[TM] Y-Pt-Pd-Zn compound Y₂Pt₃PdZn₂ [P3m1]: calculated band gap = 0.00 eV
[r²SCAN+SOC] In2S2Se [Cc]: ΔHf = -0.72 eV per atom
[GGA-PBEsol] Sr2La2O2Te3 [C2/m] (remark: doubtful): static εr = 17.2
[SevenNet-0+D3(BJ) (machine-learned potential)] As₂H₂O₆Ti [P3̄] (remark: without LO-TO splitting): top zone-centre optical mode = 2113 1/cm
[OFR2] ZrSn₂Se₆ (zirconium tin selenide) [C2/m]: calculated Eg^dir = 0.427 eV
[MACE-MPA-0 (machine-learned potential)] H₂HfSe [R3m], -0.75% (0001) biaxial strain: total energy per atom referenced to zero strain = 1.006 meV atom⁻¹, mean in-plane stress σ∥ (positive = tensile) = -1.816 GPa
[optB88-vdW] Rb4OBrI [I4mm]: ΔHf = -1.79 eV per atom
[r²SCAN] LaZn₄Si₃ (lanthanum zinc silicide) [P4/mmm]: mass density = 5.625 g/cm^3, mean nearest-neighbour distance = 2.574 angstrom, length of lattice vector a = 4.379 angstrom, lattice constant c = 7.463 angstrom, avg. NN distance at the La site (16 neighbors) = 3.289 angstrom
[GGA-PBEsol] MgAl2GeN4 [I-42m], +3% biaxial strain in the (100) plane: cell volume per atom = 11.4 Å³ per atom
[HSE] CsKBe₂Br₆ (cesium potassium beryllium bromide) [Cm], -0.75% (100) biaxial strain: calculated band gap = 5.62 eV
[HSE] Ba₂LaTaO₆ (barium lanthanum tantalum oxide) [R3̄], -1.2% (101̄0) biaxial strain: lowest zone-center optical phonon frequency (negative if imaginary) = 54.33 1/cm
[PET-MAD-S 1.6+D3(BJ) (machine-learned potential)] xenotime-type lutetium(III) phosphate, at 4 gigapascals: mean κ_lat (T = 300 K) = 15.18 W/m-K, κph(300 K) perpendicular to the c axis = 13.66 W/m-K, c-axis κ_lat at 300 K = 18.22 W/m-K, directionally averaged lattice thermal conductivity at 300 K without isotope scattering = 15.19 W/m-K [observed: LuPO4 (I41/amd) at ambient pressure: thermal conductivity 11.97 W/(m K) (polycrystal, 98% dense, 293 K, from thermal diffusivity and specific heat)]